| Compound | Symmetry | Case | lab value | Method | Remark | Incompressibility [GPa] |
|---|---|---|---|---|---|---|
| MnNiS2O8 | P-3m1 | - | - | HSE12s | - | 103 |
| Zr3InN | Pm-3m | - | - | PET-OMAD-S (machine-learned potential) | - | 133 |
| Pt5CuSi | P4/mmm | - | - | r2SCAN | - | 231 |
| Pd2TeSe6 | P-31m | - | - | HSE06 | - | 44 |
| Ta3WFe2 | P4/mmm | - | - | MACE-MPA-0 (machine-learned potential) | - | 237 |
| Al2GeS | I-42d | - | - | MACE-MPA-0 (machine-learned potential) | - | 71 |
| Mg2Sn4Se5Te | P3m1 | - | - | PET-OMAD-S (machine-learned potential) | - | 51 |
| ZnTe | R-3m | - | ZnTe (F-43m): bulk modulus = 51 GPa | PET-OMAD-S+D3(BJ) (machine-learned potential) | - | 35 |
| AuPd4In | Cmmm | - | - | HSEsol | - | 175 |
| Ag2B2S2TeSe | C2 | - | - | MACE-MPA-0 (machine-learned potential) | doubtful: it relaxed to a cell whose proportions differ from the given one's by over 8% | 56 |
| SrCaNI | P-3m1 | - | - | HSE06 | - | 51 |
| MgCdS2 | P4/mmm | - | - | HSE06 | - | 81 |
| Pt3Cu3Ga2 | Pmmm | on the lattice of Ag3Cu3Ga2 | - | HSE06 | - | 107 |
| LiMgPdSn-type CrFeCoGe | - | - | - | MACE-MPA-0 (machine-learned potential) | - | 182 |
| CrIr2Ni9 | P4/mmm | on the lattice of CrFe2Ni9 | - | SevenNet-l3i5 (machine-learned potential) | - | 277 |
| Hf3MoCo2Ge3 | Amm2 | - | - | PBEsol | - | 186 |